- PdSe (palladium selenide) [P4_2/mbc]: LDA cell volume per atom 19 Å3/atom [expt.: volume 19.50 Å³/atom (153 K, diffraction)]
- Er3Al5O12 (erbium aluminum oxide) [Ia-3d]: optB88-vdW cell volume per atom 11 Å3/atom [expt.: volume 10.78 Å³/atom (293 K, diffraction)]
- CdI2-type MgI2: PBE cell volume per atom 40 Å3/atom [expt.: volume 34.18 Å³/atom (150 K, diffraction)]
- SmBiW2O9 (samarium bismuth tungsten oxide) [Pnma]: BLYP cell volume per atom 15 Å3/atom [expt.: volume 14.09 Å³/atom (293 K, diffraction)]
- WCl6 (tungsten chloride) [R-3]: PBE+D3 cell volume per atom 26 Å3/atom [expt.: volume 25.50 Å³/atom (diffraction)]
- Cs2Hg6S7 (cesium mercury sulfide) [P4_2nm]: HSE06 cell volume per atom 28 Å3/atom [expt.: volume 27.62 Å³/atom (215 K, diffraction)]
- beta-NbPt3: revPBE+D3 cell volume per atom 15 Å3/atom [expt.: volume 15.35 Å³/atom (diffraction)]
- CsCl-type RhGa: optB86b-vdW cell volume per atom 14 Å3/atom [expt.: volume 13.55 Å³/atom (diffraction)]